HfSnO4 [I41md, #109] (at 15 GPa) was studied in PBE, where its hole mass (harmonic mean over directions) equals 1.828 m_e. Within rVV10, GeSc2Sb2Te7 [P3m1, #156] is found to have a hole mass (harmonic mean over directions) of 0.340 m_e, a shear modulus (Hill average) of 22.15 GPa, a Young's modulus (Hill average) of 55.45 GPa, an elastic constant C11 of 72.10 GPa and an elastic constant C12 of 21.47 GPa. SnSi5C6 [Cm, #8] (ε = +1.5% along [001], all other strain components zero) was studied in GFN1-xTB (tight binding), where its hole mass (harmonic mean over directions) equals 1.262 m_e, its energy relative to the unstrained cell equals 3.454 meV/atom and its uniaxial stress, positive in tension equals 6.271 GPa. Within GFN1-xTB (tight binding), SnTi3S8 [P-4, #81] (remark: doubtful: it relaxed to a cell whose proportions differ from the given one's by over 8%) is found to have a hole mass (harmonic mean over directions) of 2.181 m_e, a shear modulus (Hill average) of 6.33 GPa, a Young's modulus (Hill average) of 17.16 GPa, an elastic constant C11 of 25.20 GPa and an elastic constant C12 of 14.91 GPa. Ti5SiN8 [F-43m, #216] (-2% equibiaxial strain in (001)) was studied in PBEsol (remark: doubtful: the gap is so narrow that the bands may be inverted), where its hole mass (harmonic mean over directions) equals 0.540 m_e. Within PBE, ordered GaP0.75As0.25 [Amm2, #38] (at 6 GPa) is found to have a hole mass (harmonic mean over directions) of 0.194 m_e. Within PBEsol, manganese(II) oxide (MnO) [R-3m, #166] (+1% uniaxial strain parallel to [11-20]) is found to have a hole mass (harmonic mean over directions) of 0.699 m_e, a largest spin moment on one atom of 4.263 μB, an energy relative to the unstrained cell of 0.467 meV/atom and a uniaxial stress, positive in tension of 1.558 GPa. Measurements on unstrained MnO (NaCl type, rhombohedrally distorted, R-3m) find an ordered moment of 4.7 μB (for Mn). BiGaO3 [I4/mcm] was studied in LDA, where its hole mass (harmonic mean over directions) equals 1.546 m_e. GeSi11 [P-4m2, #115] ((001) in-plane biaxial strain of +3.6%, no out-of-plane cell relaxation) was studied in r2SCAN, where its hole mass (harmonic mean over directions) equals 0.191 m_e, its energy relative to the unstrained cell equals 34.18 meV/atom and its mean in-plane stress, positive in tension equals 6.986 GPa. Within PBEsol, cation-ordered wurtzite Zn3WN4 (-2.4% equibiaxial strain in (100)) is found to have a hole mass (harmonic mean over directions) of 1.326 m_e, an energy relative to the unstrained cell of 11.29 meV/atom and a mean in-plane stress, positive in tension of -6.050 GPa. Sr2HfTiO6 [Amm2] (-3% biaxial strain in the (001) plane, other dimensions held) was studied in PBE (remark: doubtful), where its hole mass (harmonic mean over directions) equals 1.264 m_e. ScTaO4 [Cmc21] was studied in PBEsol (remark: doubtful), where its hole mass (harmonic mean over directions) equals 1.419 m_e. Within LDA, In4GaP5 [Cm] (+3% biaxial strain in the (010) plane) (remark: doubtful: the gap is so narrow that the bands may be inverted) is found to have a hole mass (harmonic mean over directions) of 0.070 m_e. Within r2SCAN, rubidium carbonate (Rb2CO3) [P63/mcm, #193] is found to have a hole mass (harmonic mean over directions) of 2.951 m_e. ordered Hf0.5Ti0.5O2 [P-4m2, #115] was studied in PBEsol (remark: doubtful), where its hole mass (harmonic mean over directions) equals 1.143 m_e. ordered Mg0.2Zn0.8O [I-4, #82] was studied in PBEsol, where its hole mass (harmonic mean over directions) equals 0.566 m_e. Within PBE, ordered PbTi0.5Hf0.5O3 [P4/mmm, #123] (at 4 GPa) is found to have a hole mass (harmonic mean over directions) of 0.409 m_e. cristobalite-like germanium diselenide [I-42d, #122] (-2.4% uniaxial strain parallel to [100]) was studied in PBE, where its hole mass (harmonic mean over directions) equals 0.457 m_e, its energy relative to the unstrained cell equals 1.266 meV/atom and its uniaxial stress, positive in tension equals -0.436 GPa. B2 rubidium chloride (-0.5% equibiaxial strain in (110)) was studied in PBEsol (remark: doubtful), where its hole mass (harmonic mean over directions) equals 1.374 m_e. Within vdW-DF, Li2TaNbO6 [C2/c] is found to have a hole mass (harmonic mean over directions) of 1.676 m_e. Sc3Al2N5 [R-3m] (+2.4% biaxial strain in the (0001) plane) was studied in PBE, where its hole mass (harmonic mean over directions) equals 0.443 m_e, its energy relative to the unstrained cell equals 18.02 meV/atom and its mean in-plane stress, positive in tension equals 11.39 GPa. Within PBE, Rh2O3(II)-type indium oxide (+2.25% shear deformation between [010] and [100]) (remark: doubtful) is found to have a hole mass (harmonic mean over directions) of 2.089 m_e. Hf3SiO8 [Immm, #71] was studied in r2SCAN, where its hole mass (harmonic mean over directions) equals 1.713 m_e. Within PBEsol, AlScTa2O8 [P2] (+2% uniaxial strain along [001]) is found to have a hole mass (harmonic mean over directions) of 1.944 m_e, an energy relative to the unstrained cell of 3.298 meV/atom and a uniaxial stress, positive in tension of 5.144 GPa. Cd3F2Br2Cl2 [Fmmm] (-0.5% uniaxial strain along [001]) was studied in LDA (remark: doubtful), where its hole mass (harmonic mean over directions) equals 0.650 m_e. BVO4 [I-4, #82] (+1.6% uniaxial strain parallel to [110]) was studied in PBEsol, where its hole mass (harmonic mean over directions) equals 2.123 m_e, its energy relative to the unstrained cell equals -0.038 meV/atom and its uniaxial stress, positive in tension equals 0.490 GPa. Si2GeO6 [C2, #5] was studied in PBEsol (remark: doubtful), where its hole mass (harmonic mean over directions) equals 3.358 m_e. Within LDA, a sheet of In3GaSe3S (remark: doubtful) is found to have a hole mass (harmonic mean over directions) of 6.662 m_e. 2H-zinc sulfide was studied in PBEsol+D3(BJ), where its hole mass (harmonic mean over directions) equals 0.449 m_e. As measured, it has a hole mass of 0.49 m_e (in the basal plane, top). Within r2SCAN, Cu2AlGaO4 [Imm2] (-1% biaxial strain in the (001) plane) (remark: doubtful) is found to have a hole mass (harmonic mean over directions) of 2.176 m_e. Zn3SSeTe [P3m1] was studied in PW91, where its hole mass (harmonic mean over directions) equals 0.205 m_e, its shear modulus (Hill average) equals 22.91 GPa, its Young's modulus (Hill average) equals 60.41 GPa, its elastic constant C11 equals 91.18 GPa and its elastic constant C12 equals 39.36 GPa. NaSr3BiO6 [R-3c, #167] (+1.2% uniaxial strain parallel to [1-100]) was studied in PBE (remark: doubtful), where its hole mass (harmonic mean over directions) equals 2.427 m_e.